Calculated properties

Q: What does HSE12 give for Mn2SrBa2O8 in #166 (-0.75% biaxial strain in the (0001) plane)?
A: The calculated band gap is 4.0 eV.

Q: What does PBEsol give for manganese aluminum boride MAB phase (+1% biaxial strain in the (001) plane)?
A: The calculated band gap is 0.0 eV.
Measurements on unstrained Mn2AlB2 (Cmmm) find a band gap of 0 eV (metallic, no gap).

Q: What does r²SCAN give for AlCu3 in Cmmm (on the lattice of NiCu3)?
A: The calculated band gap is 0.0 eV.

Task: estimate the HSE06 result for IrCrTa2 in #123 (-3.6% biaxial strain in the (001) plane, other dimensions held).
Answer: calculated band gap 0.0 eV

Task: estimate the PBEsol result for AlGe2Sb in #122 (+1.6% biaxial strain in the (001) plane) (remark: doubtful: the gap is so narrow that the bands may be crossed or inverted).
Answer: calculated band gap 0.0 eV

Task: estimate the PBEsol result for ThAg2Rb2O4 in #12.
Answer: calculated band gap 2.2 eV

Q: What does Hartree-Fock give for Sn4Mg2S5Se in #25 (on the lattice of Mg2Pb4S5Se) (remark: doubtful: the step to a band edge, which was taken from another method's bands, may not hold here)?
A: The calculated band gap is 6.1 eV.

Q: What does r²SCAN give for Pd4Ti in #87 (on the lattice of CrPd4)?
A: The calculated band gap is 0.0 eV.